First-principles data

Compound, Symmetry, System, expt., Method, Remark, Result
Ti2NbCo8Cu, Pmm2, +2% biaxial strain in the (001) plane, -, r²SCAN, -, "density of states within about 0.4 eV of the Fermi level 1.325 states/eV per atom; mean in-plane stress, positive in tension 6.836 GPa"
Al2AsSb, Cm, -0.8% biaxial strain in the (100) plane, -, GGA-PBEsol, -, volume 26 Å³/atom
In2GaN2As, P3m1, +2% uniaxial strain along [0001], -, GGA-PBE, -, mean transverse strain -0.498 %
GeSi3, R3m, -, -, r²SCAN, -, volume 21 Å³/atom
barium titanate, Pm-3m, in the BaTaO3 lattice, "unstrained BaTiO3 (cubic, Pm-3m): Young's modulus = 120 GPa (ceramic, above Tc), C11 = 214 GPa, C12 = 140 GPa, C44 = 108 GPa (single crystal, paraelectric phase); unstrained BaTiO3 (tetragonal, P4mm): shear modulus = 67 GPa (polycrystal, 293 K)", GGA-PBEsol, -, shear modulus (Hill average) 92.31 GPa; Young's modulus (Hill average) 222.6 GPa; elastic constant C11 222.2 GPa; elastic constant C12 77.89 GPa; elastic constant C44 108.8 GPa
Pt2Hf2SSe7, P3m1, (0001) in-plane biaxial strain of +1.5%, -, r2SCAN+rVV10, doubtful: the gap is so narrow that the bands may be crossed or inverted, calculated smallest direct gap 0.769 eV
AlCuCo6, P4/mmm, -, -, MACE-MPA-0 (machine-learned potential), -, elastic constant C44 108.9 GPa; Poisson's ratio (Hill average) 0.323; longitudinal speed of sound in a polycrystal 5.706 km/s; transverse speed of sound in a polycrystal 2.917 km/s; elastic Debye temperature 433.4 K
PbScPBr2, P-6m2, at 1.5 GPa, -, r2SCAN+rVV10, -, lattice constant a 4.205 Å; lattice constant c 10.96 Å; density 4.380 g/cm³; mean distance to the nearest neighbour 2.804 Å; shortest distance from P to its first shell of neighbours 2.428 Å; longest distance from P to its first shell of neighbours 2.428 Å
NiPt2CoSi4, Pm, -, -, MACE-MPA-0 (machine-learned potential), -, lowest optical phonon at the zone centre (negative if imaginary) 87.67 cm⁻¹
AlGa2InSb4, R3m, "(11-20) biaxial strain, ε∥ = +2%, ε⊥ = 0", -, GGA-PBE, -, "energy relative to the unstrained cell 7.549 meV/atom; mean in-plane stress, positive in tension 1.894 GPa"
NbZrN2, P-6m2, (0001) in-plane biaxial strain of -1%, -, MACE-MPA-0 (machine-learned potential), without LO-TO splitting, highest zone-center phonon frequency 615 cm-1
Ta2LiKO6, C2, "(010) biaxial strain, ε∥ = +2%, ε⊥ = 0", -, LDA, doubtful, hole mass (harmonic mean over directions) 1.671 m_e
Al2Ni, P-3m1, -, -, GGA-PBEsol, -, density of states within about 0.2 eV of the Fermi level 0.419 states/eV per atom
Na2TaNbO6, P4/mmm, -3% uniaxial strain along [100], -, PET-OMat-S (machine-learned potential), -, "energy relative to the unstrained cell 15.75 meV/atom; uniaxial stress, positive in tension -13.77 GPa"
CoCu3, Pmm2, -, -, rSCAN, doubtful: it includes the strain energy of another functional's geometry, formation energy 0.1 eV/atom
Ge5Si9, Cm, [001]–[010] shear strain: +1.2%, -, GGA-PBE, -, hole mass (harmonic mean over directions) 0.174 m_e; energy relative to the unstrained cell 0.587 meV/atom; shear stress 0.762 GPa
CoCuAl, Imma, at 12 GPa, -, GGA-PBE, -, density of states within about 0.2 eV of the Fermi level 0.578 states/eV per atom; spin polarisation near the Fermi level -33.65 %; largest spin moment on one atom 0.862 μB
AuCs2SbBr6, P4/mmm, -, -, PET-MAD-S 1.6 (machine-learned potential), -, elastic constant C44 6.56 GPa
AgF2, P42/mnm, -, -, revPBE, -, density of states within about 0.2 eV of the Fermi level 0.601 states/eV per atom
SbNbTe4, P-6m2, under uniaxial strain of +1.2% in the [1-100] direction, -, PBE+D3(BJ), -, volume 28 Å³/atom
KNbO3, P4mm, -, volume = 12.98 Å³/atom (diffraction), GGA-PBEsol, -, volume 13 Å³/atom
fluorite CdF2, Fm-3m, -, electron mass = 0.4 m_e, WC, -, mean electron effective mass 0.37 m_e
Cd7SSe2Te4, Cm, (001) in-plane biaxial strain of +1.6%, -, HSE06@PBE, -, calculated smallest direct gap 1.062 eV
GeSiO4, I-4m2, -, -, HSE, -, calculated smallest direct gap 6.021 eV